## cobalt diarsenide [P21/c, no. 14]
r2SCAN results
bulk elastic modulus: 142 GPa

## Rb2GeS3 [C2/m]
r2SCAN results
bulk elastic modulus: 18 GPa

## Al [Fm-3m]
r2SCAN results
bulk elastic modulus: 95 GPa
experimental value: bulk modulus 70 GPa (typical value)

## Sr2SeCl2 [P-3m1]
r2SCAN results
bulk elastic modulus: 36 GPa

## Co6Sn2B [Fm-3m, no. 225]
r2SCAN results
bulk elastic modulus: 166 GPa

## pyrochlore In2Ir2O7
r2SCAN results
bulk elastic modulus: 217 GPa

## strontium zinc tantalate [P-3m1, no. 164]
r2SCAN results
bulk elastic modulus: 162 GPa

## Cs2B12H12 [Fm-3]
r2SCAN results
bulk elastic modulus: 11 GPa

## NaAu3O4 [Pm-3n, no. 223]
r2SCAN results
bulk elastic modulus: 161 GPa

## LaMoO3 [Pnma]
r2SCAN+U results
bulk elastic modulus: 177 GPa

## ordered Ba0.2Sr0.8O [C2/m, no. 12]
r2SCAN+rVV10 results
bulk elastic modulus: 91 GPa

## Th2Zn17-type Sm2Fe15Al2 [R-3m]
r2SCAN results
bulk elastic modulus: 120 GPa

## NaCdVO4 [Cmcm, no. 63]
r2SCAN results
bulk elastic modulus: 91 GPa

## farringtonite-type cobalt phosphate [P21/c, no. 14]
r2SCAN+U+rVV10 results
bulk elastic modulus: 89 GPa
experimental value: bulk modulus 75 GPa (farringtonite-type monoclinic, 300 K, high-pressure powder XRD)

## MnBe2 [P63/mmc, no. 194]
r2SCAN results
bulk elastic modulus: 104 GPa

## PrMg2Ni [Cmcm]
r2SCAN results
bulk elastic modulus: 56 GPa

## ordered GaAs0.75P0.25 [P-43m, no. 215]
r2SCAN+rVV10 results
bulk elastic modulus: 78 GPa

## Ti3SnO8 [Cmmm, no. 65]
r2SCAN results
bulk elastic modulus: 228 GPa

## C5H10N2F2 [C2/c, no. 15]
r2SCAN+rVV10 results
bulk elastic modulus: 12 GPa

## Y2CTe [R-3m, no. 166]
r2SCAN results
bulk elastic modulus: 91 GPa

## HfGeO4 [I41/a]
r2SCAN results
bulk elastic modulus: 238 GPa
experimental value: bulk modulus 242 GPa

## LiH2AsO4 [Pna21]
r2SCAN results
bulk elastic modulus: 36 GPa

## BiScTe3 [R3m, no. 160]
r2SCAN+D4 results
bulk elastic modulus: 29 GPa

## Mg2Sn2As3P [C2, no. 5]
r2SCAN+rVV10 results
bulk elastic modulus: 57 GPa

## AgHgF3 [R3c, no. 161]
r2SCAN results
bulk elastic modulus: 60 GPa

## perovskite YRuO3
r2SCAN results
bulk elastic modulus: 204 GPa

## Mg2Ni2H5 [P4/mmm, no. 123]
r2SCAN results
bulk elastic modulus: 107 GPa

## HoTiSi [P4/nmm, no. 129]
r2SCAN results
bulk elastic modulus: 97 GPa

## Ba3SrSb2O9 [P-1]
r2SCAN results
bulk elastic modulus: 94 GPa

## perovskite manganese metagermanate
r2SCAN results
bulk elastic modulus: 221 GPa

## NaAgF2 [R-3m, no. 166]
r2SCAN results
bulk elastic modulus: 62 GPa

## AgZnGaS3 [Cm]
r2SCAN results
bulk elastic modulus: 71 GPa